Computed values

DFT (r2SCAN) gives PuCoC₂ (space group Amm2) an average DOS within approximately ±0.2 eV of the Fermi level of 0.610 states/eV per atom, a mean Fermi speed of 1.006 10⁵ m/s, a spin polarisation in the vicinity of the Fermi level of 79.74 % and a maximum local spin moment of 4.550 Bohr magnetons. DFT (r2SCAN) gives OsSn2 (space group I4/mcm) (-1.5% uniaxial strain along [100]) a volume per atom of 19.7 Å^3/atom. BLYP predicts that Mo₂Ni₇ (space group C2/m) has an average DOS within approximately ±0.2 eV of the Fermi level of 0.937 states/eV per atom. DFT (r2SCAN) predicts that Pt₂ZnAl₂ (space group P-3m1) (at 8 gigapascals) has an elastic modulus C33 of 308.5 GPa, an elastic modulus C44 of 78.31 GPa, a polycrystalline Poisson's ratio ν (Hill average) of 0.348, a polycrystalline P-wave velocity of 5.086 km/s, a speed of sound (shear waves, polycrystal) of 2.459 km/s and a Debye temperature from elastic wave velocities of 331.8 K. DFT (PBEsol) gives Sr₃V₂O₈ (strontium orthovanadate) (space group R-3m) an electron effective mass m* of 1.99 m_0. DFT (r2SCAN) predicts that Ti₃SiB (space group Cmcm) (at 6 gigapascals) has an a of 3.332 Å, a unit-cell parameter b of 9.823 Å, a unit-cell edge length c of 8.339 Å, a mass per unit volume of 4.441 g/cm3, a mean nearest-neighbour distance of 2.253 Å and a smallest first-neighbour distance of boron of 2.154 Å. DFT (r2SCAN) predicts that EuGe2-type barium disilicide (uniaxial strain ∥ [11-20]: +0.8%) has a mean transverse strain ε_trans of -0.225 %. hybrid DFT (HSE06) predicts that B-tantala has a volume per atom of 12.0 Å^3/atom. As measured, Ta2O5 (Pmmm) has a volume of 12.73 Å³/atom (diffraction). hybrid DFT (HSE06) predicts that SbAl₄N₂As₃ (space group I-4m2) has a formation energy per atom of -0.37 eV/atom. RPA@PBEsol predicts that Nb₄VB₆ (space group Cmmm) (remark: doubtful: it includes the strain energy of another functional's geometry) has a formation energy per atom of -0.79 eV/atom. DFT (PBEsol) gives Sc₄ZnC₂Pb (space group P-6m2) a softest optical mode frequency at q = 0 (negative if unstable) of 51.64 cm⁻¹. DD-PBE0 predicts that KBi₂NbO₆ (space group R3) has a calculated lowest direct band-gap energy E_dir of 4.461 eV and a median energy of optical transitions of 7.254 eV.